First-principles data

crystal & space group & functional & remark & result & measured \\
\hline
trigonal ZnMg$_{2}$SnO$_{5}$ & P3m1, No. 156 & LDA & doubtful: it includes the strain energy of another functional's geometry & heat of formation -2.24 eV per atom & - \\
orthorhombic platinum digermanide & Pnnm, No. 58 & PBE & - & atomic volume 18.2 Å³/atom & volume = 17.39 Å³/atom (diffraction) \\